Simulation summary

hexagonal Fe7Ge4 (P-6m2, hexagonal); r2SCAN; electronic density of states near the Fermi level (within about 0.4 eV): 0.573 states/eV per atom; electron spin polarization in an energy window around E_F: -40.58 %; largest atomic spin magnetic moment: 2.806 μ_B
Cu3TaTe4 (P-43m); rSCAN; electron band mass: 0.98 m0
tetragonal La2MoSbS2 (P-4m2, tetragonal); MACE-MPA-0 (machine-learned potential); volume: 24.9 Å^3/atom
orthorhombic KLaZr2O6 (Pmma, orthorhombic), +0.75% biaxial strain in the (001) plane; PBE (remark: doubtful); electron band mass: 0.73 m0
tetragonal CdBe4Se5 (I-4m2, tetragonal); PBEsol; formation energy: -0.71 eV/atom
wurtzite GaSb (P63mc, hexagonal); PBE; elastic tensor component C44: 23.45 GPa; Poisson's ratio (Voigt–Reuss–Hill average): 0.237; estimated Vickers hardness (empirical correlation): 4.286 GPa; aggregate compressional wave velocity V_P: 3.944 km/s; transverse elastic wave velocity in the polycrystal: 2.315 km/s; Debye temperature from elastic wave velocities: 245.8 K [observed: GaSb (F-43m): Poisson's ratio 0.248 (isotropic average of measured elastic constants), microindentation hardness 4.48 GPa, longitudinal speed of sound 4.3 km/s, transverse speed of sound 2.52 km/s; GaSb (cubic, F-43m): Debye temperature 269 K (300 K)]
trigonal Ga2Al2N3As (P3m1, trigonal), +2% uniaxial strain along [11-20]; PBE; electronic density of states near the Fermi level (within about 0.2 eV): 0.133 states/eV per atom; elastic strain energy: 3.286 meV per atom; σ (uniaxial, tension positive): 3.614 GPa
Ge3C (P3m1), +3.38% shear strain between [11-20] and [1-100]; rev-vdW-DF2; electronic density of states near the Fermi level (within about 0.2 eV): 0.129 states/eV per atom; elastic strain energy: 3.217 meV per atom; tangential stress: 1.664 GPa
monoclinic ordered PdNiSi0.5Ge1.5 (Pm, monoclinic); MACE-MPA-0 (machine-learned potential); softest optical mode frequency at q = 0 (negative if unstable): 93.51 cm⁻¹
cubic Cu2O (Pn-3m, cubic); PBE+SOC; calculated minimum direct band gap: 0.381 eV [observed: band gap 2.17 eV]
tetragonal ZrFeAuIn (P4mm, tetragonal); PET-OMat-S (machine-learned potential) (remark: without LO-TO splitting); highest-frequency Γ mode without LO–TO splitting: 193 cm⁻¹
4H-SiC (P63mc), +0.75% biaxial strain in the (0001) plane; PBE; calculated E_g: 2.24 eV [observed: unstrained SiC (4H, P63mc): band gap 3.26 eV (300 K)]
WTiMo2Te8 (Pmm2); optB88-vdW; volume: 27.6 Å^3/atom
rhombohedral ordered Ge0.125Si0.875 (R3, rhombohedral), +0.8% biaxial strain in the (0001) plane; PET-OMat-S (machine-learned potential); elastic strain energy: 1.193 meV per atom; mean biaxial stress (tension positive): 1.302 GPa
Dy2Hf2O7 (Fd-3m); PBEsol; volume: 12.8 Å^3/atom
zinc blende AlP, +0.75% biaxial strain in the (001) plane; r2SCAN; softest optical mode frequency at q = 0 (negative if unstable): 433.3 cm⁻¹